Crystal	Symmetry	System	Theory	Remark	Result	observed
GeSb₂Se₂Te₂	R3m	atomically thin sheet, 1-layer-thick film	rVV10	doubtful	electron affinity 4.63 eV	-
Ga₂O₃	-	(100)-oriented slab, ~12 Å thick, outermost Ga replaced by In	r²SCAN	-	ionization energy 6.85 eV	-
WMoSe4	P-6m2	neutral W-on-Mo antisite, 24-atom cell	PBE+D3(BJ)	-	theoretical widest gap near the Fermi level 0.789 eV; theoretical gap between filled and empty levels 0.789 eV	Mo0.5W0.5Se2 (monolayer, P63/mmc): optical gap = 1.65 eV (monolayer, 12 K, photoluminescence)
ordered Mg₀.₂Cd₀.₆Zn₀.₂Te	Cm	Bi substitutional on Te (Bi_Te) (next to 1 Cd and 3 Mg), substituted fraction x = 1/15	PET-OMat-S (machine-learned potential)	-	substitution energy 2.25 eV	-
Nb2W2Mo	C2/m	(100) surface, 19.4 Å film	LDA	-	surface energy 3.12 J/m2	-
CuAl2-type Zr₂Fe	-	(101) face, t_film = 6.3 Å	r²SCAN	-	density of states within about 0.2 eV of the Fermi level 1.154 states/eV per atom	-
ordered SnW₀.₅Mo₀.₅S₄	Pmm2	Ga substitutional on Sn (Ga_Sn) (site 1 of 2), substituted fraction x = 1/4	optB88-vdW	-	density of states within about 0.4 eV of the Fermi level 0.381 states/eV per atom	-
TiTaAlC	P3̄m1	Hf substitutional on Ti (Hf_Ti), substituted fraction x = 1/8	r²SCAN	-	lattice constant a 3.081 Å; lattice constant c 13.88 Å; mean distance from the doped site to its 3 nearest neighbours 2.204 Å; change in volume per atom 1.153 %	-
LiAlH4	Cmm2	under +0.75% of biaxial strain in the (110) plane	PBEsol	-	lattice constant a 5.619 Å; lattice constant b 5.708 Å; lattice constant c 4.036 Å	-
Bi₂Te₃	R3̄m	atomically thin sheet, 2L	HSE06@PBE	-	theoretical smallest direct gap 0.862 eV	bulk Bi2Te3 (R-3m): smallest direct gap = 0.18 eV
r-BN	R3m	atomically thin sheet, 1-layer-thick film	non-SCC DFTB+LJ (tight binding)	-	theoretical smallest direct gap 3.939 eV	BN (hexagonal (layered), P63/mmc): smallest direct gap = 6.42 eV (film, 300 K, photocurrent excitation spectroscopy)
ordered ZnSn₀.₅Ge₀.₅O₃	C2/m	-	LDA	-	energy of formation -1.84 eV/atom	-
Na₈TiSiO₈	P1	-	HSE06	-	theoretical band gap 4.87 eV	-
ordered Ga₀.₆Al₀.₄P	R3m	-	PBE	-	volume 20.9 Å³/atom	-
hexagonal close-packed Lu	-	(101̄0) face, t_film = 9.1 Å	PBE	-	density of states within about 0.2 eV of the Fermi level 1.717 states/eV per atom	-
Hf₅WMo₂N₈	Pm	-	LDA	-	energy of formation -1.48 eV/atom	-
TaNbN	P4/nmm	(100) surface, 7.8 Å film	MACE-MPA-0 (machine-learned potential)	-	surface energy 2.08 J/m2	-
Al3GaP4	P-43m	neutral P vacancy, 32-atom cell	PBEsol	-	mean outward shift of the defect site's first shell of neighbours -0.208 Å; largest shift of a host atom 0.234 Å	-
ZnCdP2O7	C2	-	MACE-MPA-0+D3(BJ) (machine-learned potential)	-	volume 11.7 Å³/atom	-
wurtzite CdS	P6₃mc	-	PBE	-	volume 26.0 Å³/atom	volume = 25.12 Å³/atom (diffraction)
LiF	Fm3̄m	(110) face, t_film = 15.6 Å	PBEsol	-	mean distance to the nearest neighbour 1.956 Å; distance between the film's outermost nuclei 14.09 Å; shortest distance between two atoms 1.874 Å	-
ZrSn3S8	R-3m	-	PBEsol	-	lattice constant a 7.319 Å; lattice constant c 17.88 Å	-
MgCd3O4	Pm-3m	-	r²SCAN	-	theoretical band gap 0.44 eV	-
Al	Fm-3m	(110) surface, 7.1 Å film	PBE	-	density of states within about 0.2 eV of the Fermi level 0.394 states/eV per atom	-
ordered Hf₀.₅Zr₀.₅SeTe	Pm	-	PBE+D3(BJ)	-	volume 26.4 Å³/atom	-
ordered NbAs₀.₇₅P₀.₂₅	C2	C substitutional on As (C_As) (site 2 of 2), substituted fraction x = 1/12	r²SCAN	-	lattice constant a 4.808 Å; lattice constant b 11.64 Å; lattice constant c 4.804 Å; mean distance from the doped site to its 6 nearest neighbours 2.398 Å; change in volume per atom -2.117 %	-
ordered Ge₀.₁₂₅Si₀.₈₇₅	C2/m	In substitutional on Si (In_Si) (site 5 of 5), 3.57% In doping	PBE	-	theoretical widest gap near the Fermi level 0.495 eV; theoretical gap between filled and empty levels 0.000 eV	-
W₅Ge₃	P6₃/mcm	neutral Ge monovacancy (V_Ge), 32 atoms per supercell	PBEsol	-	mean outward shift of the defect site's first shell of neighbours -0.115 Å; largest shift of a host atom 0.306 Å	-
ordered MgZnSi₀.₅Ge₀.₅O₄	Imm2	-	PBEsol	-	volume 10.0 Å³/atom	-
Sn3Ge5	Amm2	-	PBE	-	density of states within about 0.4 eV of the Fermi level 0.127 states/eV per atom	-
SiP2	Pbam	neutral Si vacancy (site 1 of 2), 48-atom cell, P-rich	PBE+D3	doubtful: it includes the strain energy of another functional's geometry	defect formation energy 2.18 eV	-
Ge3C	P-6m2	-	PET-OMat-S (machine-learned potential)	-	elastic constant C44 38.09 GPa; Poisson's ratio (Hill average) 0.222; longitudinal speed of sound in a polycrystal 4.699 km/s; transverse speed of sound in a polycrystal 2.811 km/s; elastic Debye temperature 352.4 K	-